Computed values

Formula, Symmetry, Case, Theory, Remark, Result, experimental value
CsLiAgCl2I, No. 4, -, r²SCAN+D3(BJ)-ATM+SOC, doubtful: it includes the strain energy of another functional's geometry, CsLi2Cl2I–CsAg2Cl2I mixing energy (P21/m endmembers as reference) 13.89 meV per atom, -
ordered In0.75Ga0.25Se, No. 160, -, HSE06+D3(BJ), -, B0 34 GPa, -
Cr4In, No. 2, -, r²SCAN-L, -, mean atomic volume 13 A^3/atom, -
TaV3CN3, No. 99, -, r2SCAN, -, mass density 8.619 g/cm³; average nearest-neighbor distance ⟨dNN⟩ 2.035 Å; lattice parameter a 2.972 Å; c lattice constant 8.461 Å; average V-site bond length (6 nearest neighbors) 2.102 Å, -
Zr2CrMnFe2, No. 12, -, r2SCAN, doubtful, net magnetization 0.7 μ_B/atom, -
ZrPtSe3Te, No. 156, -, HSE06+D3(BJ), -, B0 49 GPa, -
Pb2Zn3S2Se3, R3m, -, SOGGA, -, average electron effective mass 0.68 m₀, -
GeIBr, C2/m, -, vdW-DF2, -, mean atomic volume 37 A^3/atom, -
NaSrInF6, No. 149, -, HSE06+BSE, -, EB of the lowest-lying direct exciton 2.333 eV; spectral position of the lowest-energy bright exciton 5.588 eV; n_BSE(589 nm) 1.507, -
Sn2Ge3S2Te3, No. 8, -, HSE06, without LO-TO splitting, ω_max(Γ) 255 cm-1, -
LaLuCu2O2S2, No. 99, -, MACE-MPA-0+D3(BJ) (machine-learned potential), -, formation enthalpy -2.2 eV per atom, -
orthorhombic CuGeO3, Pmma, +0.5% biaxial strain in the (001) plane, HSE06+D3(BJ), not the ground state, mean atomic volume 12 A^3/atom, unstrained CuGeO3 (Pmma): volume = 11.95 Å³/atom (diffraction)